Computed values

Task: estimate the HSEsol result for HfSeTe in F-43m.
Answer: calculated electronic band gap 0.21 eV

Q: What does TM give for 2H-VTe2 (in the unit cell of MoTe2)?
A: The calculated electronic band gap is 0.00 eV.

Task: estimate the SCAN0 result for CdZnSSe in No. 156 ((0001) biaxial strain, ε = -1.6%).
Answer: calculated electronic band gap 3.10 eV
In the lab, Cd0.5Zn0.5S0.5Se0.5 (wurtzite, P63mc) shows a band gap of 2.43 eV (film, 300 K, optical transmission).

Task: estimate the LDA result for La2AuZnSi2 in No. 187.
Answer: calculated electronic band gap 0.00 eV